Compound, Space group, System, Method, Remark, Atomic volume [Å³/atom], measured
cubic antiperovskite Ca₃SnO, -, -1.5% axial strain in the [111] direction, LDA, -, 21, unstrained Ca3SnO (Pm-3m): volume = 22.59 Å³/atom (diffraction)
4H-zinc(II) sulfide, -, ε_biax = +0.5% in the (112̄0) plane, HSE06, -, 20, "unstrained ZnS (4-layer polytype, P63mc): volume = 19.81 Å³/atom (diffraction)"
Hf₃Ti₃Ru₄Ir₂, P4/mmm, -, HSEsol, -, 15, -
Mo3Co4Ni5, P4/mmm, -0.75% uniaxial strain along [110], r²SCAN, -, 11, -
HfTiPd₂Ni₂Al₂, Pmn2₁, -, PET-MAD-S 1.6 (machine-learned potential), -, 15, -
BaCu2O2, I41/amd, -, HSE06, -, 17, volume = 16.48 Å³/atom (diffraction)
CuPdNi₂Al₂, Amm2, -, r2SCAN+rVV10, -, 12, -
AgIn₆Sn, P4/mmm, -, r2SCAN+SOC, -, 25, -
Li2MgSnTe4, I-4, -, r²SCAN, -, 33, -
In2Al4N3As3, Cm, -, MACE-MPA-0 (machine-learned potential), doubtful: it relaxed to a cell whose proportions differ from the given one's by over 8%, 18, -
CrFe₂Ni₉, P4/mmm, -, MEAM (force field), -, 11, -
zinc tin trioxide, I4/mcm, -, r²SCAN, -, 12, -
TiCr₂S₆, C2/m, -, rVV10, -, 18, -
CuGe2As3, Cc, at 1 GPa, r²SCAN, -, 22, -
Ca6Tl2O, Fm-3m, -, SevenNet-l3i5 (machine-learned potential), -, 28, -
CaCd, Fd-3m, -, r²SCAN, -, 25, -